{"compound": "NaZrPO5", "space_group": "C2/c, #15", "system": "+3.6% biaxial strain in the (001) plane", "method": "PBEsol", "calculated bandgap [eV]": 4.03}
{"compound": "Cs2PbTe2", "space_group": "Ibam, #72", "method": "HSE06", "calculated bandgap [eV]": 2.10}
{"compound": "zircon-type ZrSiO4", "method": "LDA", "calculated bandgap [eV]": 4.78, "observed": "band gap = 7.1 eV (estimate from synchrotron-excited luminescence spectra)"}
{"compound": "C7F5N", "space_group": "Pc", "method": "GW (G₀W₀@r2SCAN)", "calculated bandgap [eV]": 6.86}
{"compound": "TaFeSb", "space_group": "P6_3mc, #186", "system": "on the lattice of ZrFeSb", "method": "PBEsol+DMFT", "calculated bandgap [eV]": 0.00, "observed": "unstrained TaFeSb (F-43m): band gap = 0.53 eV (room-temperature FTIR reflectance)"}
{"compound": "dipotassium monoxide", "space_group": "Pnma, #62", "method": "DD-PBE0", "calculated bandgap [eV]": 4.80}
{"compound": "Ba2MnP2O8", "space_group": "C2/m, #12", "system": "-0.8% biaxial strain in the (001) plane", "method": "HSE06", "calculated bandgap [eV]": 3.50}
{"compound": "PtNi6Ge", "space_group": "P-6m2", "system": "no spin", "method": "LDA (VWN)", "calculated bandgap [eV]": 0.00}
{"compound": "Ti3Te4", "space_group": "P6_3/m, #176", "method": "HSE06", "calculated bandgap [eV]": 0.00}
{"compound": "Pb2ScBiSn2O9", "space_group": "Cmmm, #65", "method": "BLYP", "calculated bandgap [eV]": 1.98}
{"compound": "CoSn8", "space_group": "P-62m, #189", "method": "HSE06", "calculated bandgap [eV]": 0.00}
{"compound": "rubidium azide", "space_group": "R-3m, #166", "method": "rMS-RPBEl", "calculated bandgap [eV]": 4.42}
{"compound": "W3MoN4", "space_group": "Cm", "method": "PBEsol+DMFT", "calculated bandgap [eV]": 0.00}
{"compound": "V2SSe3", "space_group": "Pmn2_1, #31", "method": "HSE06", "calculated bandgap [eV]": 0.00}
{"compound": "YZn4Ga2", "space_group": "Cmmm", "system": "at 5 GPa", "method": "HSE12s", "calculated bandgap [eV]": 0.00}
{"compound": "hafnium titanate", "space_group": "P-42_1m, #113", "system": "-0.8% biaxial strain in the (001) plane", "method": "vdW-DF2", "calculated bandgap [eV]": 2.33, "observed": "HfTiO4 (orthorhombic, Pbcn): optical gap = 3.42 eV (film, annealed, indirect allowed transition, XPS Hf:Ti 0.38:0.62, optical absorption)"}